Computed values

According to HSE06, SiN2 (Pa-3, no. 205) (+2.4% biaxial strain in the (001) plane) has a theoretical lowest direct bandgap of 7.045 eV.

At the PBEsol level, hexagonal WC (P-6m2, no. 187) (+0.8% uniaxial strain along [0001]) shows a volume of 10 Å^3/atom. Measurements on unstrained WC (P-6m2) find a volume of 10.32 Å³/atom (diffraction).

At the HSE06 level, Ga3PSb2 (P3m1) (remark: without LO-TO splitting) shows a highest optical phonon frequency at Γ of 351 cm⁻¹.

At the HSE06 level, TaNb2N3 (R32) shows a theoretical energy gap of 0.0 eV.